| Crystal | Symmetry | experiment | Functional | Calculated smallest direct gap [eV] |
|---|---|---|---|---|
| cubic perovskite rubidium calcium hydride | - | - | HSE06 | 4.45 |
| cubic aluminium nitride | Fm-3m, No. 225 | AlN (F-43m): smallest direct gap 5.93 eV (film, spectroscopic ellipsometry) | HSE06 | 7.27 |
| RbSrIrH6 | F-43m | - | HSE06 | 4.48 |
| monoclinic tin(II) fluoride | C2/c, No. 15 | - | HSE06 | 4.22 |